formula & space group & case & method & remark & result & observed \\
\hline
LaNaO6Zr2 & Pmma, #51 & Pmma order with 67% unlike pairs & PBE & doubtful & electron band mass 0.77 m_e & - \\
rock-salt aluminium arsenide & Fm-3m, #225 & -1.5% biaxial strain in the (001) plane & PBE & - & calculated electronic band gap 0.00 eV & unstrained AlAs (cubic, F-43m): band gap 2.16 eV (indirect) \\
Ge2NiRu & Pmn21, #31 & at 10 GPa & CHGNet 0.3.0 (machine-learned potential) & - & volume per atom 13.6 A^3/atom & - \\
Al5Cu3Mn3Zn & P4mm, #99 & +0.8% uniaxial strain along [100] & PBEsol & - & total magnetic moment per atom 0.53 μB/atom & - \\
β-indium(II) selenide & P63/mmc, #194 & -4.5% biaxial strain in the (0001) plane, other dimensions held & LDA & without LO-TO splitting & highest phonon wavenumber at q = 0 (without LO–TO splitting) 249 cm⁻¹ & unstrained InSe (P63/mmc): highest zone-centre phonon 226.7 cm⁻¹ (single crystal, Raman) \\
BeCSnTe & I212121, #24 & at 4.5 GPa & TPSS & doubtful & density of states within about 0.2 eV of the Fermi energy 0.140 states/eV per atom & - \\
Ga2Zr3 & P4/mbm, #127 & +1.5% biaxial strain in the (001) plane, other dimensions held & PET-OMAD-S (machine-learned potential) & - & strain-induced change in total energy 6.606 meV atom⁻¹; average of the two in-plane principal stresses (tension taken as positive) 3.536 GPa & - \\
LuO3Sc & R-3c, #167 & - & PBE & - & volume per atom 13.2 A^3/atom & - \\